Q: What does HSE06 hybrid DFT give for a neutral Y-on-Sc antisite in Y3Sc2Al3O12 (Ia-3d) (80-atom cell, from the pure elements)?
A: The formation energy is 0.75 eV.

Q: What does HISS give for a (110) slab of tetragonal MoRu₂Ni₂ (I4mm) (slab thickness = 7.4 Å) (remark: doubtful: it includes the strain energy of another functional's geometry)?
A: The surface energy is 2.70 J/m².

Task: estimate the GGA-PBEsol result for a (101̄0) slab of hexagonal URuGa (P6̄2m) (slab thickness = 11.6 Å).
Answer: mean distance to the nearest neighbour 2.610 Å, distance between the film's outermost nuclei 10.12 Å and shortest distance between two atoms 2.517 Å

Q: What does HSE12s give for a (112̄0) slab of rhombohedral CaCoNi₂Ga₄ (R3̄m) (slab thickness = 6.0 Å) (remark: doubtful: it includes the strain energy of another functional's geometry)?
A: The surface energy is 1.25 J/m².

Task: estimate the HSE06 hybrid DFT result for chalcopyrite CdSiP₂.
Answer: calculated widest gap near the Fermi level 1.999 eV and calculated gap between filled and empty levels 1.999 eV
In experiments on it, the band gap is 2.2 eV.

Task: estimate the r2SCAN meta-GGA result for P substituting for C (site 1 of 3) in TiHfCN (P4mm) (1 in 12).
Answer: lattice constant a 3.168 Å, lattice constant c 13.45 Å, mean distance from the doped site to its 6 nearest neighbours 2.346 Å and change in volume per atom 1.984 %

Q: What does HISS give for rhombohedral InGa₄NAs₄ (R3m) (remark: doubtful: the gap is so narrow that the bands may be inverted)?
A: The mean electron effective mass is 0.05 electron masses.

Q: What does SevenNet-0 (machine-learned potential) give for a (100) slab of orthorhombic VW (Cmmm) (slab thickness = 10.7 Å)?
A: The surface energy is 4.34 J/m².

Q: What does r²SCAN+rVV10 give for the (110) surface of Ru3Ir2NiAl2 (P4/mmm) (5.8 Å film)?
A: The density of states within about 0.2 eV of the Fermi level is 1.019 states/eV per atom.

Q: What does HSE06 hybrid DFT give for orthorhombic ordered Ba₀.₅Ca₀.₅Al₂Se₂Te₂ (C222)?
A: The mean distance from Ca to its 8 nearest neighbours is 3.357 Å.

Q: What does r2SCAN meta-GGA give for a (101̄1) slab of rhombohedral AgCu₈ (R3̄) (slab thickness = 15.1 Å)?
A: The mean distance to the nearest neighbour is 2.494 Å, the distance between the film's outermost nuclei is 14.38 Å and the shortest distance between two atoms is 2.391 Å.

Q: What does rev-vdW-DF2 give for hexagonal Nb₅Si₄ (P6₃/mcm)?
A: The density of states within about 0.4 eV of the Fermi level is 0.546 states/eV per atom.

Q: What does HSE06 hybrid DFT give for a (010) slab of orthorhombic BaHfSe₃ (Cmcm) (slab thickness = 10.7 Å)?
A: The calculated smallest direct gap is 1.261 eV.

Q: What does DFT-LDA give for a (001) film of Pd₄Au₃ (approx. thickness: 10 Å, orientation: {110} (parent cubic basis), substitution: Pt for outermost Pd)?
A: The work function is 5.58 eV.

Q: What does DFT-LDA give for trigonal RbGaSbH (P3m1)?
A: The calculated widest gap near the Fermi level is 0.529 eV and the calculated gap between filled and empty levels is 0.529 eV.

Task: estimate the HSE06 hybrid DFT result for Ge substituting for As (site 2 of 5) in Ga2Al4As5Sb (Cm) (1 in 15).
Answer: calculated gap between filled and empty levels 0.000 eV

Task: estimate the GGA-PBEsol result for a (112̄0) slab of trigonal ordered Mg₀.₂₅Hg₀.₂₅Zn₀.₅Te (P3m1) (slab thickness = 6.6 Å).
Answer: surface energy 0.25 J/m²

Task: estimate the optB86b-vdW result for a (010) film of WSi₂C₃ (~14 Å thick, indexed on the ordered crystal's axes).
Answer: work function 5.37 eV

Q: What does GGA-PBEsol give for a bismuth dopant on a hafnium site in tetragonal HfNi₂Si₂ (I4/mmm) (1 in every 5 substituted)?
A: The density of states within about 0.4 eV of the Fermi level is 0.507 states/eV per atom.

Task: estimate the GGA-PBEsol result for a hafnium dopant on a scandium site in cubic CaMgScIn (F4̄3m) (1 in every 8 substituted).
Answer: substitution energy 1.09 eV

Task: estimate the r2SCAN meta-GGA result for a titanium dopant on a vanadium site in orthorhombic NiVO₄ (Imma) (1 in every 6 substituted) (remark: doubtful: the moment doesn't fit the electron count, so bands are partly filled on this k-mesh).
Answer: calculated gap between filled and empty levels 0.000 eV

Q: What does DFT-LDA give for tetragonal TiTe (P4/nmm)?
A: The density of states within about 0.4 eV of the Fermi level is 0.842 states/eV per atom.

Task: estimate the HSEsol result for a vanadium dopant on a tellurium site in gamma-TeO₂ (P2₁2₁2₁) (1 in every 8 substituted).
Answer: calculated gap between filled and empty levels 2.861 eV, net spin moment of the cell 1 μB and largest spin moment on one atom 0.768 μB

Q: What does GGA-PBEsol give for a (010) slab of monoclinic AcCN₂F (P2₁/m) (slab thickness = 6.2 Å)?
A: The surface energy is 0.73 J/m².

Q: What does PET-OMat-S (machine-learned potential) give for rhombohedral Tl₂InWO₃F₃ (R3) (remark: doubtful: the cell and its end members may not have kept one structure)?
A: The energy of mixing from Tl3WO3F3 and In3WO3F3 in the R3 structure is -4.277 meV/atom.

Task: estimate the r2SCAN meta-GGA result for a (101) slab of tetragonal Pd₄AuCu (P4/mmm) (slab thickness = 10.7 Å).
Answer: surface energy 1.63 J/m²

Task: estimate the HSE06 hybrid DFT result for a (100) slab of monoclinic Pd₂Cu₂Sn (C2/m) (slab thickness = 12.6 Å) (remark: doubtful: it includes the strain energy of another functional's geometry).
Answer: surface energy 1.13 J/m²

Task: estimate the PET-OMAD-S (machine-learned potential) result for Sc2TeS (R3m).
Answer: volume 20.4 Å³ per atom

Q: What does PET-OMat-S (machine-learned potential) give for monoclinic ordered InCuHfSe₂.₅S₀.₅ (Pm)?
A: The bulk modulus is 36 GPa.

Task: estimate the r²SCAN+D3(BJ) result for neutral interstitial phosphorus in monoclinic In₄Al₂NP₅ (Pm) (24-atom supercell).
Answer: net spin moment of the cell 1 μB and largest spin moment on one atom 0.160 μB

Task: estimate the HISS result for orthorhombic CdZn₂Te₃ (Imm2).
Answer: calculated band gap 2.21 eV

Task: estimate the r2SCAN meta-GGA result for Sb substituting for Pb in HPbOI (Pnma) (25% Sb) (remark: doubtful).
Answer: calculated widest gap near the Fermi level 1.193 eV